Simulation summary

Pt-In-Zn compound PtIn2Zn in P4/mmm, #123; PBEsol; atomic volume 18.2 Å^3/atom
SnSiC2 in P-4m2; vdW-DF-cx; atomic volume 13.2 Å^3/atom
Cd6S5Se in P1; PET-MAD-S 1.6 (machine-learned potential); atomic volume 25.9 Å^3/atom
TiAl3-type VPt3; PET-OMat-S (machine-learned potential); atomic volume 14.9 Å^3/atom [experimental value: volume 14.36 Å³/atom (diffraction)]
Ta-Ni-Al compound TaNiAl2 in I-4m2, #119; LDA; atomic volume 14.0 Å^3/atom
ordered Ga0.75Al0.25N in Cm, #8; PBE; atomic volume 11.5 Å^3/atom
ordered Ti0.75Zr0.25O2 in P-42m, #111; PBEsol; atomic volume 10.0 Å^3/atom
Ag4GeCS6 in Cm, #8; SevenNet-0 (machine-learned potential); atomic volume 24.1 Å^3/atom